{"compound": "In3As2Sb", "space_group": "#44", "method": "PET-OMAD-S (machine-learned potential)", "volume [Å³ per atom]": 30.2}
{"compound": "Zr3C2", "space_group": "#160", "method": "PBE", "volume [Å³ per atom]": 15.8}
{"compound": "fcc Ta", "method": "WC", "volume [Å³ per atom]": 18.3, "experimental value": "Ta (P-421m): volume 18.41 Å³/atom (diffraction)"}
{"compound": "Ti3NbC4", "space_group": "P-43m", "method": "SevenNet-l3i5 (machine-learned potential)", "volume [Å³ per atom]": 13.5}
{"compound": "PbSb2O6", "space_group": "P-31m", "method": "r2SCAN+rVV10+SOC", "volume [Å³ per atom]": 14.5, "experimental value": "volume 14.54 Å³/atom (diffraction)"}
{"compound": "ScAu2", "space_group": "I4/mmm", "method": "PBEsol", "volume [Å³ per atom]": 17.8}
{"compound": "ZrSiO4", "space_group": "#65", "method": "PET-OMat-S+D3(BJ) (machine-learned potential)", "volume [Å³ per atom]": 10.4, "experimental value": "ZrSiO4 (I41/amd): volume 10.95 Å³/atom (diffraction)"}
{"compound": "Ti2Ru3RhAl2", "space_group": "#123", "method": "PBE", "volume [Å³ per atom]": 14.2}
{"compound": "PtNiCu2Al4", "space_group": "#47", "method": "PET-OMat-S (machine-learned potential)", "volume [Å³ per atom]": 13.4}
{"compound": "marcasite-type RuSb2", "space_group": "#58", "system": "-2.4% biaxial strain parallel to (001)", "method": "PET-MAD-S 1.6+D3(BJ) (machine-learned potential)", "volume [Å³ per atom]": 20.4, "experimental value": "unstrained RuSb2 (Pnnm): volume 21.05 Å³/atom (diffraction)"}
{"compound": "TaW3", "space_group": "Ama2", "system": "+0.75% uniaxial strain along [001]", "method": "PET-OMat-S (machine-learned potential)", "volume [Å³ per atom]": 17.0}
{"compound": "AlCoNi", "space_group": "#156", "method": "MACE-MPA-0 (machine-learned potential)", "volume [Å³ per atom]": 11.7}
{"compound": "Hf2NS", "space_group": "#123", "method": "PBE", "volume [Å³ per atom]": 14.5}
{"compound": "Ga2AlSb3", "space_group": "#44", "system": "at 4.5 GPa", "method": "PBE+D3(BJ)", "volume [Å³ per atom]": 27.2}
{"compound": "Al6P5N", "space_group": "#157", "system": "-1.2% biaxial strain parallel to (0001)", "method": "LAK", "volume [Å³ per atom]": 18.2}
{"compound": "TiNbN2", "space_group": "P4/mmm", "system": "+0.5% uniaxial strain along [001]", "method": "LDA", "volume [Å³ per atom]": 9.8}
{"compound": "In4AlP5", "space_group": "R3m", "system": "-1% biaxial strain in the (0001) plane", "method": "PET-OMat-S (machine-learned potential)", "volume [Å³ per atom]": 24.9}
{"compound": "hollandite-type KIr4O8", "space_group": "#87", "system": "-1% [001] uniaxial strain", "method": "PBE", "volume [Å³ per atom]": 12.5, "experimental value": "unstrained KIr4O8 (I4/m): volume 12.23 Å³/atom (110 K, diffraction)"}
{"compound": "ordered ZnS0.25Se0.5Te0.25", "space_group": "#156", "system": "+2.4% biaxial strain parallel to (0001)", "method": "r²SCAN", "volume [Å³ per atom]": 24.1}
{"compound": "BaSrIrO4", "space_group": "I4mm", "system": "+2.4% biaxial strain in the (001) plane", "method": "MACE-MPA-0 (machine-learned potential)", "volume [Å³ per atom]": 15.6}
{"compound": "HfVMn", "space_group": "Imma", "system": "-1% uniaxial strain along [001]", "method": "WC", "volume [Å³ per atom]": 14.7}
{"compound": "Ni3Sn2Bi2", "space_group": "#12", "system": "+1.5% biaxial strain parallel to (001)", "method": "r²SCAN", "volume [Å³ per atom]": 19.6}
{"compound": "wurtzite SiC", "system": "+2.4% biaxial strain parallel to (10-10)", "method": "RPBE", "volume [Å³ per atom]": 11.2, "experimental value": "unstrained SiC (P63mc): volume 10.34 Å³/atom (diffraction)"}
{"compound": "AlH2F", "space_group": "P4/mmm", "method": "SCAN", "volume [Å³ per atom]": 10.2}
{"compound": "VCo4Ni3Si4", "space_group": "#6", "method": "PET-OMat-S (machine-learned potential)", "volume [Å³ per atom]": 11.1}
{"compound": "ordered ZrS1.25Se0.75", "space_group": "#6", "method": "GFN1-xTB (tight binding)", "remark": "doubtful: it relaxed to a cell whose proportions differ from the given one's by over 8%", "volume [Å³ per atom]": 22.8}
{"compound": "Zn3N2O8", "space_group": "#14", "method": "revPBE+D3(BJ)", "volume [Å³ per atom]": 10.1}
{"compound": "ordered Ti3Ga0.5Al0.5C", "space_group": "#123", "method": "PBEsol", "volume [Å³ per atom]": 14.1}
{"compound": "AgVS2O8", "space_group": "#12", "method": "PBE+U", "volume [Å³ per atom]": 14.2}
{"compound": "ordered Sn0.5625Si0.4375", "space_group": "#8", "method": "AM05", "volume [Å³ per atom]": 28.2}
{"compound": "CrPS4", "space_group": "#12", "method": "rev-vdW-DF2", "volume [Å³ per atom]": 19.9, "experimental value": "CrPS4 (C2): volume 20.16 Å³/atom (diffraction)"}
{"compound": "ordered GaP0.5As0.5", "space_group": "#156", "method": "r²SCAN", "volume [Å³ per atom]": 21.5}